Calculated properties

| Formula | Space group | Functional | Anisotropic Eliashberg T_c [K] | experiment |
|---|---|---|---|---|
| β-WB | Cmcm | anisotropic Eliashberg theory in PBEsol | 5.8 | superconducting temperature = 2.8 K (by magnetic measurements) |